When trirutile-type MgO6Ta2 (at 12 GPa) is calculated with DFT (PBEsol), the static permittivity is 26.2. Measurements on MgO6Ta2 (P42/mnm) at ambient pressure find a static permittivity of 28 (powder, microwave dielectric measurement).
When orthorhombic O4SiSn (space group Cmmm, no. 65) ((010) in-plane biaxial strain of +1.5%) is calculated with DFT (PBEsol), the static permittivity is 13.6.
When LuGaO3 (space group P3m1) (-2.4% biaxial strain in the (0001) plane) is calculated with DFT (PBEsol), the static permittivity is 11.5.
We ran DFT (PBEsol) on rutile O2Ti (space group P42/mnm, no. 136) (uniaxially strained by -1% along [100]) and found that its static permittivity is 402.5. In experiments on unstrained O2Ti (rutile, P42/mnm), the static permittivity is 100 (ceramic).
When rhombohedral MgO2Zn (space group R-3m, no. 166) (uniaxially strained by -2.25% along [0001]) is calculated with PBE+U+D3(BJ)-ATM, the static permittivity is 15.6.
When tetragonal CuLaOSe (space group P4/nmm, no. 129) ([100] axis strained by +2%, remaining dimensions unchanged) is calculated with DFT (PBEsol), the static permittivity is 21.8.
When cubic F6NNa (space group Fm-3m, no. 225) is calculated with DFT (PBEsol) (remark: doubtful), the static permittivity is 7.8.
When rhombohedral F4NaY (space group R-3m, no. 166) is calculated with DFT (PBEsol), the static permittivity is 9.6.
When cubic CaCl2 (space group Fm-3m, no. 225) (+3% (001) biaxial strain, out-of-plane dimension fixed) is calculated with AM05, the static permittivity is 14.6. Measurements on unstrained CaCl2 (deformed rutile, Pnnm) find a static permittivity of 10.5.
We ran DFT (PBEsol) on tetragonal MgN2Sn (space group I-42d, no. 122) (remark: doubtful) and found that its static permittivity is 10.5.
We ran DFT (PBEsol) on ceria (CeO2) (space group Fm-3m) (+0.5% biaxial strain in the (111) plane) and found that its static permittivity is 29.6. Experiment gives unstrained CeO2 (cubic, Fm-3m) a static permittivity of 26.
We ran DFT-LDA on tetragonal S4SnTi (space group I-4, no. 82) (uniaxially strained by +3% along [001]) (remark: doubtful) and found that its static permittivity is 14.0.
When cristobalite-type BO4P is calculated with DFT (r2SCAN), the static permittivity is 4.8.
We ran DFT (PBEsol) on vacancy-ordered double perovskite Cs2PtCl6 (space group Fm-3m) and found that its static permittivity is 5.7.
We ran DFT (PBE) on trigonal Al2InN4Sc (space group P3m1, no. 156) ((11-20) in-plane biaxial strain of -1.5%) and found that its static permittivity is 11.1.
We ran DFT (PBE) on tetragonal Al3AsP2 (space group I-4m2, no. 119) and found that its static permittivity is 10.8.